With LDA, we obtain for Ag2Ga2S3Te (C2) (+1.5% biaxial strain in the (001) plane) a calculated smallest valence-to-conduction band gap at the same k-point of 0.525 eV. Calculations on HfLiNO (Pmmn, No. 59) with TPSSh yield a calculated smallest valence-to-conduction band gap at the same k-point of 2.775 eV. Calculations on Al2BAs3 (P3m1, No. 156) (under 3 GPa) with MN12-SX yield a calculated smallest valence-to-conduction band gap at the same k-point of 1.340 eV. Calculations on Pb3Sn2Se2Te3 (R3m, No. 160) (under uniaxial strain of -2.4% in the [1-100] direction) with HSE06 yield a calculated smallest valence-to-conduction band gap at the same k-point of 0.560 eV. Calculations on ordered GaTe0.25S0.75 (P3m1, No. 156) (under biaxial strain of -2.25% in the (0001) plane, other dimensions fixed) with r2SCAN+rVV10 yield a calculated smallest valence-to-conduction band gap at the same k-point of 0.545 eV. Calculations on KSnFI2 (P21/m) with HSE06+D3(BJ) yield a calculated smallest valence-to-conduction band gap at the same k-point of 3.256 eV, an orientationally averaged effective hole mass (harmonic average) of 0.835 m0, a polycrystalline shear modulus in the Voigt-Reuss-Hill approximation of 10.96 GPa, a Hill Young's modulus EH of 27.20 GPa and a νH of 0.241. With optB88-vdW, we obtain for Rb2TeBr4 (I4/mmm) a calculated smallest valence-to-conduction band gap at the same k-point of 1.651 eV. Calculations on TiBaO3 (Amm2, No. 38) with WC yield a calculated smallest valence-to-conduction band gap at the same k-point of 2.652 eV. In the lab, TiBaO3 (P4mm) shows a smallest direct gap of 3.05 eV (298 K, optical absorption). Calculations on AlB2N3 (P3m1) (+0.5% uniaxial strain along [11-20]) with HSE06 yield a calculated smallest valence-to-conduction band gap at the same k-point of 5.727 eV. With HSE06, we obtain for GaN (under uniaxial strain of +2.4% in the [1-100] direction) a calculated smallest valence-to-conduction band gap at the same k-point of 3.038 eV. When unstrained GaN (hexagonal, P63mc) is measured, the band gap is 3.5 eV (0 K). Calculations on WSi3O8 (Immm) with MS-B86bl (remark: doubtful: the gap is so narrow that the bands may be crossed or inverted) yield a calculated smallest valence-to-conduction band gap at the same k-point of 0.096 eV. With HSE06+D3(BJ), we obtain for VNICl3 (P-1, No. 2) a calculated smallest valence-to-conduction band gap at the same k-point of 2.414 eV. With HSE12s, we obtain for GaBP2 (P3m1, No. 156) (under biaxial strain of +3% in the (0001) plane, other dimensions fixed) a calculated smallest valence-to-conduction band gap at the same k-point of 0.997 eV. With B3LYP, we obtain for SrPb4Se5 (Immm) a calculated smallest valence-to-conduction band gap at the same k-point of 1.865 eV. Calculations on CsAsS2 (R-3m, No. 166) with rSCAN yield a calculated smallest valence-to-conduction band gap at the same k-point of 1.766 eV. Calculations on AgTaF6 (P42/mcm) with evGW0@PBEsol yield a calculated smallest valence-to-conduction band gap at the same k-point of 7.381 eV. Calculations on Cu2BaGeS4 (P3121, No. 152) with GLLB-SC yield a calculated smallest valence-to-conduction band gap at the same k-point of 2.376 eV. Experiment gives it a band gap of 2.47 eV (powder). Calculations on PbSiS4 (I-4, No. 82) with PBEsol yield a calculated smallest valence-to-conduction band gap at the same k-point of 0.981 eV. With HSEsol, we obtain for NbTaSrBa3O9 (P3m1, No. 156) a calculated smallest valence-to-conduction band gap at the same k-point of 4.713 eV. With HSE06, we obtain for Mg3Hg2ZnS6 (P3m1) a calculated smallest valence-to-conduction band gap at the same k-point of 1.579 eV. With HSE06+D3, we obtain for montroydite (HgO) ([100], [001] shear strain component = +2.25%) (remark: doubtful: two programs disagree under rVV10) a calculated smallest valence-to-conduction band gap at the same k-point of 3.029 eV. With HSE06, we obtain for ordered Mg0.625Cd0.125Zn0.25O (P4/mmm, No. 123) (under 2.5 GPa) a calculated smallest valence-to-conduction band gap at the same k-point of 4.340 eV. With r2SCANh, we obtain for LaPbO2F (P21/m, No. 11) a calculated smallest valence-to-conduction band gap at the same k-point of 3.837 eV. With DD-r2SCANH, we obtain for GeSi2N4 (Fd-3m) a calculated smallest valence-to-conduction band gap at the same k-point of 5.203 eV. Calculations on ordered Sc0.25Ga0.25Al0.5N (Cmmm, No. 65) (under uniaxial strain of +2.4% in the [100] direction) with WC yield a calculated smallest valence-to-conduction band gap at the same k-point of 2.040 eV. Calculations on Ba4AsSe2Br (P2/m, No. 10) (in the unit cell of Ba4AsSe2Cl) with r2SCAN yield a calculated smallest valence-to-conduction band gap at the same k-point of 0.710 eV. Calculations on Al2GaAs3 (C2221, No. 20) (in the unit cell of GaAl2P3) with HSE06 yield a calculated smallest valence-to-conduction band gap at the same k-point of 1.877 eV. Calculations on BiGa2PO8 (Cmmm, No. 65) with revPBE0 yield a calculated smallest valence-to-conduction band gap at the same k-point of 2.020 eV. With HSE06, we obtain for ordered NaIn0.5Ga0.5Se2 (I-4, No. 82) a calculated smallest valence-to-conduction band gap at the same k-point of 2.592 eV. With HSE06, we obtain for cubic inverse perovskite Ca3GeO a calculated smallest valence-to-conduction band gap at the same k-point of 0.496 eV. Experiment gives Ca3GeO (Imma) a band gap of 0.8 eV (powder, diffuse reflectance). With PBEsol, we obtain for PtHfSr2O6 (C2/m, No. 12) (under biaxial strain of +3% in the (001) plane, other dimensions fixed) a calculated smallest valence-to-conduction band gap at the same k-point of 1.612 eV. Calculations on ordered AgAlS0.5Se1.5 (C2, No. 5) (under uniaxial strain of +3.6% in the [100] direction) with HSE06 yield a calculated smallest valence-to-conduction band gap at the same k-point of 2.429 eV.